DFT results

1. AgAu3S2 (#12): GGA-PBE (remark: doubtful: the gap is so narrow that the bands may be inverted) effective mass of electrons 0.30 mₑ
2. YVSe4 (#187): LDA (remark: doubtful) DOS(EF) 0.906 states/eV per atom
3. A15 Ta3Sn: GGA-PBE formation energy from the elements -0.04 eV/atom
4. Mg2MnFeO6 (#123): LDA net magnetization 0.58 μB/atom
5. LiFeP2O7 (P21), no spin: GGA-PBE unit-cell edge length a 4.782 angstrom, cell length b 7.931 angstrom, length of lattice vector c 6.923 angstrom, density 3.143 g/cc, mean nearest-neighbour distance 1.610 angstrom [expt.: LiFeP2O7 (P21): a = 4.809, b = 8.057, c = 6.928 Å (neutron powder diffraction, on the paper's own axes)]
6. Pt4B3 (#15): GGA-PBEsol density 16.49 g/cc, mean nearest-neighbour distance 2.151 angstrom, unit-cell edge length a 6.881 angstrom, cell length b 5.343 angstrom, length of lattice vector c 9.030 angstrom, angle between the a and c axes of the conventional cell 99.56 °
7. Sn2S3Se (#44), -1.2% [100] uniaxial strain: GLLB-SC calculated smallest direct gap 1.445 eV
8. K2TlInO2Se2 (#25), sheared by +3.6% between the [100] and [001] axes: PET-OMat-S (machine-learned potential) E_strain 0.631 meV atom⁻¹, σ_shear 0.198 GPa
9. L21 LuAu2In: LDA+SOC calculated VBM–CBM gap 0.00 eV
10. CrMoN2 (#123): MACE-MPA-0 (machine-learned potential) (remark: without LO-TO splitting) maximum zone-center phonon frequency (no LO-TO splitting) 348 1/cm
11. EuNi3Ga2 (#191): PBE+U net magnetization 1.16 μB/atom
12. Ga3AsP2O12 (#5), +0.8% equibiaxial strain in (001): GGA-PBEsol E_strain 0.112 meV atom⁻¹, average of the two in-plane principal stresses (tension taken as positive) 0.498 GPa
13. YSc (#187), ε = +1.5% along [0001], all other strain components zero: GGA-PBE density of states N(E) averaged over approximately EF ± 0.2 eV 1.973 states/eV per atom, mean Fermi speed 2.484 10⁵ m/s
14. Rb2MnSe2O6 (#166): PBE+U unit-cell edge length a 5.761 angstrom, length of lattice vector c 19.93 angstrom
15. HfNbN2 (#141): GGA-PBE density 11.07 g/cc, mean nearest-neighbour distance 2.225 angstrom, unit-cell edge length a 4.482 angstrom, length of lattice vector c 8.944 angstrom, mean bond length between the Hf site and its 6 nearest neighbours 2.234 angstrom
16. Hf2Si4CGe5 (#156): GGA-PBEsol density of states N(E) averaged over approximately EF ± 0.4 eV 0.553 states/eV per atom
17. HfZrTi2O8 (#35), +1% [100] uniaxial strain: r²SCAN lowest zone-center optical phonon frequency (negative if imaginary) -76.63 1/cm
18. Hf2ZrCN2 (#156): TPSS calculated VBM–CBM gap 0.00 eV
19. Al3N2As (#44): PBE+D4 V/N 13.3 Å³ per atom
20. In4SbAs2P (#111): GGA-PBEsol V/N 29.0 Å³ per atom
21. K2BiAsSnS6 (#143): MACE-MPA-0 (machine-learned potential) V/N 27.8 Å³ per atom
22. LiNiGaF6 (P-31c): PBE+U formation energy from the elements -2.80 eV/atom
23. Ru2Ni (#164): PET-OMat-S (machine-learned potential) formation energy from the elements 0.15 eV/atom
24. layered hexagonal AlN (P63/mmc): r2SCAN+D4 (remark: without LO-TO splitting) maximum zone-center phonon frequency (no LO-TO splitting) 711 1/cm [expt.: AlN (F-43m): highest zone-centre phonon 646 cm⁻¹ (film, infrared spectroscopic ellipsometry)]